Simulation summary

Formula, Symmetry, Method, Remark, ΔEf [eV atom⁻¹], experiment
L12 SnPt3, Pm-3m, PET-OMat-S (machine-learned potential), -, -0.38, "formation enthalpy -200.8 kJ/mol (298 K, direct calorimetry)"
HfTaZr2Si4, Pmmm, DFT-PBE, doubtful: it includes the strain energy of another functional's geometry, -0.44, -
In2Ga2PSbAs2, C2, rSCAN, doubtful: it includes the strain energy of another functional's geometry, -0.35, -
CsPbI3, P4/mbm, DFT-PBEsol, doubtful: it includes the strain energy of another functional's geometry, -1.18, "CsPbI3 (Pnma): formation enthalpy -538.9 kJ/mol, or -1.117 eV/atom (solution calorimetry in DMSO)"
YMg2, P63/mmc, r2SCAN+SOC, doubtful: it includes the strain energy of another functional's geometry, -0.10, formation enthalpy -36.01 kJ/mol (calorimetry)
HfTi5C3N3, Cm, rSCAN, doubtful: it includes the strain energy of another functional's geometry, -1.55, -
Hf2Nb3CN4, Cm, DFT-PBEsol, -, -1.41, -
MgCrVO5, C2/c, PBE+U, -, -2.32, -
ordered Mg0.5Zn0.5O, Pmc2_1, DFT-PBE, doubtful: it includes the strain energy of another functional's geometry, -1.94, -
ScAuTi2O6, I-42m, MACE-MPA-0 (machine-learned potential), -, -2.54, -
VPtTe4, P2/m, DFT-r2SCAN, doubtful: it includes the strain energy of another functional's geometry, -0.39, -
Ag2SiO3, Pmmn, DFT-PBEsol, -, -1.31, -